First-principles data

## TbAg2Ga (Fm-3m)
PBEsol results
formation energy from the elements: -0.31 eV atom⁻¹

## anatase TiO2 (I41/amd), -2% biaxial strain in the (001) plane
B3LYP results
calculated bandgap energy: 4.15 eV
observed: unstrained TiO2 (anatase, I41/amd): band gap 3.2 eV (bulk)

## PbSiAs2 (R3m)
PBE+D3(BJ) results
lowest optical phonon frequency at Γ (imaginary shown as negative): 29.47 cm⁻¹

## wurtzite HgS (P63mc), on the lattice of CdS
Stillinger-Weber (force field) results
remark: without LO-TO splitting
highest-frequency Γ mode without LO–TO splitting: 353 cm⁻¹
observed: unstrained HgS (cinnabar, P3121): highest zone-centre phonon 347.6 cm⁻¹ (powder, Raman spectroscopy)